First-principles data

When a neutral vacancy on the Y sublattice (V(Y)) in BaYCu2Ge2 (barium yttrium copper germanide) [No. 164] (simulation box of 24 atoms) is calculated with r²SCAN, the mean outward shift of the defect site's first shell of neighbours is -0.134 Å and the largest shift of a host atom is 0.171 Å.
We ran r²SCAN on the (100) facet of ScIn3AlN5 (scandium indium aluminum nitride) [No. 44] (slab thickness = 5.1 Å) and found that its mean distance to the nearest neighbour is 2.025 Å and its shortest distance between two atoms is 1.857 Å.
We ran AM05 on a neutral In antisite on the Ga site (In(Ga)) in In3GaP2Sb2 [No. 160] (simulation box of 32 atoms) and found that its density of states within about 0.4 eV of the Fermi level is 0.044 states/eV per atom.
We ran LDA on the (010) facet of PbCd2ZnSe4 (lead cadmium zinc selenide) [No. 8] (slab thickness = 8.5 Å) and found that its electron affinity is 4.08 eV.
When Cs2MgFeH6 (cesium magnesium iron hydride) [No. 164] is calculated with PET-OMat-S (machine-learned potential), the volume is 17.0 Å³/atom.
We ran r²SCAN on neutral C in an interstitial position (C(i)) in Sc2As (scandium arsenide) [No. 189] (simulation box of 27 atoms) and found that its density of states within about 0.4 eV of the Fermi level is 0.883 states/eV per atom.
When a Sb substitutional on Te (Sb(Te)) in WMo3Se6Te2 [No. 187] (1 out of 6) is calculated with LDA, the calculated widest gap near the Fermi level is 0.471 eV and the calculated gap between filled and empty levels is 0.000 eV.
When a neutral vacancy on the vanadium sublattice (v(V)) in Mg2InVO6 (magnesium indium vanadium oxide) [No. 146] (40-atom supercell, elemental reference states) is calculated with r²SCAN, the formation energy is 15.43 eV.
When the (110) facet of RhPd5 intermetallic [No. 123] (slab thickness = 5.8 Å) is calculated with r²SCAN, the work function is 5.05 eV.
When a neutral vacancy on the Se sublattice (V(Se)) in Y3SeS2 [No. 164] (simulation box of 24 atoms) is calculated with OFR2, the density of states within about 0.4 eV of the Fermi level is 0.491 states/eV per atom.
We ran SevenNet-0+D3(BJ) (machine-learned potential) on a Ge substitutional on P (Ge(P)) (site 2 of 2) in La4P3Sb [No. 47] (1 out of 12) and found that its substitution energy is 1.66 eV.
When Ca4PBr5 [No. 12] is calculated with HSE06, the mean electron effective mass is 0.54 m_e.
When the (001) facet of CaNi4Sn6 intermetallic [No. 121] (slab thickness = 4.7 Å) is calculated with r2SCAN+rVV10, the work function is 4.37 eV.
When a neutral vacancy on the Bi sublattice (V(Bi)) in BiSO [No. 139] (30-atom supercell, elemental reference states) is calculated with rMS-RPBEl (remark: doubtful: it includes the strain energy of another functional's geometry), the formation energy is 3.07 eV.
When a neutral Al antisite on the B site (Al(B)) (next to 3 N) in Al3B3N5P [No. 8] (36-atom supercell, elemental reference states) is calculated with r2SCAN+D4 (remark: doubtful: it includes the strain energy of another functional's geometry), the formation energy is -2.46 eV.
We ran rev-vdW-DF2 on a 2D slab of GeSbSe [No. 12] (1 ML) and found that its electron affinity is 4.60 eV.
When a Ni substitutional on Co (Ni(Co)) in Nb2Cr3Co intermetallic [No. 166] (1 out of 4) is calculated with r²SCAN, the density of states within about 0.4 eV of the Fermi level is 1.262 states/eV per atom.
We ran HSE06 on ZrNi5Si [P4/mmm] and found that its density of states within about 0.4 eV of the Fermi level is 0.237 states/eV per atom.
We ran PBEsol on a N substitutional on P (N(P)) in Ga4Al2PAs5 [No. 146] (1 out of 4) and found that its substitution energy is 1.02 eV.
Experiment gives TiB2 (P6/mmm) a volume of 8.55 Å³/atom (diffraction). We ran r²SCAN on AlB2-type TiB2 [P6/mmm] and found that its volume is 8.5 Å³/atom.
We ran r2SCAN+rVV10 on a W substitutional on Sr (W(Sr)) in antiferrodistortive SrTiO3 (1 out of 8) (remark: doubtful: differences from other cells or methods may come from unequal k-meshes, smearings or other settings) and found that its largest spin moment on one atom is 1.490 μB.
When BaRu2BP [I4mm] is calculated with PBEsol, the lattice constant a is 4.012 Å, the lattice constant c is 11.33 Å, the density is 6.945 g/cm³, the mean distance to the nearest neighbour is 2.401 Å and the shortest distance between two atoms is 2.113 Å.
We ran r²SCAN on a La substitutional on Ba (La(Ba)) in BaSrBiSbO6 [No. 146] (1 out of 4) and found that its substitution energy is -0.03 eV.
When a neutral vacancy on the O sublattice (V(O)) in anti-K2NiF4-type K4OBr2 (35-atom supercell, elemental reference states) is calculated with MACE-MPA-0+D3(BJ) (machine-learned potential), the formation energy is 4.75 eV.